rhombohedral MgZr₄C₃ (R3̄m) by DFT-r2SCAN -> intermediate-to-maximum principal plasma frequency ratio 1, fraction of incident solar radiation absorbed by a flat surface 48 %, visible light transmission (VLT) at 200 nm film thickness 0.00 %, localised surface plasmon Q factor (−ε_1/ε_2) for 555 nm light 0.00, optical reflectance for 555 nm light 50 %, difference in reflectivity between polarization directions at a wavelength of 555 nm 11 points
orthorhombic UAl(101) surface (Pmma) by DFT-r2SCAN -> specific surface energy 1.48 J m-2
LiNiSnO4 (Imma) by r2SCAN+U -> site magnetic moment (max.) 1.02 μ_B, magnetization 0.15 T, E(lowest non-FM order) − E(FM) 4 meV per magnetic atom
tetragonal NaMgPS₄ (I4̄) by HSEsol (remark: without LO-TO splitting) -> highest Γ-point phonon frequency 576 cm⁻¹
trigonal MnAs₂O₆(101̄2) surface (P3̄1m) by r2SCAN+U -> specific surface energy 0.90 J m-2
ilmenite CdSnO₃, carriers: holes by a model fitted to full electron-phonon transport (PBEsol, on bands fitted to HSE06's) -> p-type PF_max (averaged over directions, model fitted to full electron-phonon matrix elements) 11 μW/(cm K²)
monoclinic Y₃Pt₄Ge₆ (P2₁/m) by DFT-r2SCAN -> E_f -0.94 eV/atom
rhombohedral Hf₃NbC₂N₂ (R3̄m) by r2SCAN with the coupling to phonons -> linear specific heat coefficient at the r2SCAN level 9.02 mJ/(mol K²)
CuCd2GaTe4 (I-42m) by r2SCAN+rVV10 -> lattice contribution to the thermal conductivity along a at room temperature (Boltzmann transport, r2SCAN functional) 4.53 W/mK, κ_lat,b (300 K, BTE, r2SCAN) 4.53 W/mK, c-axis lattice thermal conductivity at room temperature from the Boltzmann transport equation with r2SCAN 3.80 W/mK, r2SCAN BTE mean free path Λ_50 at 50% thermal conductivity accumulation at room temperature 94.3 nm, κ_L (avg., isotopically pure, 300 K, r2SCAN-BTE) 4.34 W/mK, four-phonon (4ph) share of scattering among the phonons responsible for heat transport at room temperature from the Peierls–Boltzmann equation in r2SCAN 19.0 %
Ba2TmCu3O7 (Pmmm), pH: 7 by a Pourbaix diagram (r2SCAN, with tabulated energies of ions and oxides) -> Pourbaix decomposition energy at pH 7 and 1.23 V 0.31 eV/atom, fraction of atoms, not counting oxygen and hydrogen, that pass into solution or the gas phase at pH 7 and a potential of 1.23 V 50 %, Pilling–Bedworth ratio for the O-containing solids formed at pH 7 and 1.23 V 0.4
orthorhombic CaPtCd(112) surface (Pnma) by DFT-r2SCAN -> vacuum work function 3.60 eV
rhombohedral Sb₂Se₃ by r2SCAN+rVV10 -> E_f -0.27 eV/atom; vs observed: Sb2Se3 (Pnma): formation enthalpy = -127.7 kJ/mol (298 K)